Simulation summary

[LDA] TiMo2 [Fmmm, orthorhombic]: average DOS within approximately ±0.2 eV of the Fermi level = 1.033 states/eV per atom, average Fermi velocity = 4.719 10⁵ m/s
[r2SCAN] Hf3Ge2 [P4/mbm, tetragonal], (100) facet, 7.2 Å film: average DOS within approximately ±0.2 eV of the Fermi level = 1.015 states/eV per atom
[r2SCAN] GeBi2Te4 [R3m, rhombohedral], substitutional gold impurity at the germanium site, 1 in 4 (remark: doubtful: it includes the strain energy of another functional's geometry): substitution energy = 0.30 eV
[PBE+D3(BJ)] kesterite Cu2ZnSnSe4 [I-4], Sb substituting for Sn, 1 in 4 (remark: doubtful: it includes the strain energy of another functional's geometry): substitution energy = 1.10 eV
[PET-MAD-S 1.6 (machine-learned potential)] Ti2SiSn [Pmn21] (remark: without LO-TO splitting): highest phonon wavenumber at q = 0 (without LO–TO splitting) = 356 cm⁻¹
[r2SCAN] H4CoO2Cl2 [C2/m], Te substituting for Cl, 12.5% Te: calculated largest eigenvalue gap in the neighborhood of the Fermi level = 0.518 eV
[PBEsol] titanium dioxide(B) [C2/m, monoclinic], (110) facet, 7.1 Å film: E_vac − E_CBM = 4.53 eV; vs observed: TiO2 (phase not stated): electron affinity 4.8 eV (single crystal, (110) face, derived from measured work function minus bulk Fermi level depth, UPS and conductivity)
[CHGNet 0.3.0 (machine-learned potential)] rutile hafnium oxide: volume per atom = 12.7 Å³/atom; vs observed: HfO2 (P21/c): volume 11.53 Å³/atom (diffraction)
[PBE] HfTaC2 [R-3m], (11-20) surface, 9.5 Å film (remark: doubtful): average DOS within approximately ±0.2 eV of the Fermi level = 0.359 states/eV per atom
[r2SCAN] Al5InGa2P6As2 [P1]: E_form = -0.60 eV/atom
[PBE] GaAlAs2 [P2/m], Si substituting for As (next to 1 Al, 1 As and 2 Ga), 1 in 16 (remark: doubtful: it includes the strain energy of another functional's geometry): substitution energy = 1.05 eV
[PBE] BaAg2SnSe4 [I222], (001) surface, 8.6 Å film: average nearest-neighbor distance = 2.663 angstrom, film thickness t from the outermost nuclear positions = 7.376 angstrom, min. internuclear distance = 2.507 angstrom
[PBE+D3(BJ)] NbSeTe [P-6m2, hexagonal], neutral interstitial oxygen, 24-atom cell: maximum host-atom displacement Δr_max = 0.125 angstrom
[revPBE] BaPbHf2O6 [P4/mmm, tetragonal] (remark: doubtful): m_h* (harmonic average over directions) = 1.791 mₑ
[PBEsol] RuVO4 [Cmmm, orthorhombic], (100) facet, 13.0 Å film: E_vac − E_F = 5.32 eV
[PBEsol] PdNiSi2 [Pmn21], (010) surface, 16.1 Å film: surface energy γ = 1.94 J/m2
[rSCAN] PbCdSnTe3 [P3m1, trigonal]: average DOS within approximately ±0.4 eV of the Fermi level = 0.109 states/eV per atom
[LAK] Hf2NbCN2 [P3m1, trigonal], neutral interstitial carbon, 24-atom cell: average DOS within approximately ±0.4 eV of the Fermi level = 0.270 states/eV per atom
[PBEsol] Cr4O4BrCl3, ultrathin sheet (remark: doubtful): E_vac − E_VBM = 5.32 eV
[HSE06@PBE] ordered Mo0.75W0.25S2 [Imm2, orthorhombic], neutral missing sulfur atom (site 3 of 4), 24-atom cell: calculated largest eigenvalue gap in the neighborhood of the Fermi level = 0.783 eV, calculated E_LUMO − E_HOMO = 0.783 eV
[PBE+D3(BJ)] WSSe [P-3m1, trigonal], neutral selenium-on-sulfur antisite defect, 24-atom cell: average outward breathing displacement of the defect's nearest neighbours = 0.026 angstrom, maximum host-atom displacement Δr_max = 0.027 angstrom
[PBE] AlIn3PAs2Sb [Pm]: E_form = -0.24 eV/atom
[PBEsol] Ga2ScAlO6 [P1]: calculated E_gap = 3.05 eV
[PBEsol] sodium ferrate [Cmcm, orthorhombic]: calculated largest eigenvalue gap in the neighborhood of the Fermi level = 0.518 eV, calculated E_LUMO − E_HOMO = 0.518 eV
[PBEsol] ordered Sn0.25Ge0.75 [P3m1, trigonal], (11-20) facet, 10.4 Å film, hydrogen-capped: E_vac − E_CBM = 3.64 eV
[MACE-MPA-0 (machine-learned potential)] Mg2TiGeO6 [R3, rhombohedral]: bulk modulus B = 158 GPa
[PBE+D3(BJ)] lithium hydrosulfide [Pmc2_1, orthorhombic], substitutional antimony impurity at the sulfur site (site 1 of 2), 1 in 8: net magnetic moment of the simulation cell (spin only) = 1 Bohr magnetons, largest single-site spin moment (m_max) = 0.308 Bohr magnetons
[LDA] WMo3 [R-3m], (0001) surface, 5.4 Å film: average DOS within approximately ±0.2 eV of the Fermi level = 1.210 states/eV per atom
[PBEsol] Fe2RhCo [P4/mmm], (110) surface, 4.1 Å film: magnetic moment = 2.17 μB per atom
[r2SCAN] chalcopyrite copper indium diselenide [I-42d, tetragonal], substitutional zinc impurity at the indium site, 1 in 8: substitution energy = 0.10 eV
[MACE-MPA-0 (machine-learned potential)] Ta2C [Fd-3m], (001) surface, 8.8 Å film: surface energy γ = 2.60 J/m2
[r2SCAN+D3(BJ)] ZrTi2N3 [I4/mmm], neutral N vacancy (next to 2 Ti and 4 Zr), 30-atom cell, from the pure elements: formation enthalpy = 3.49 eV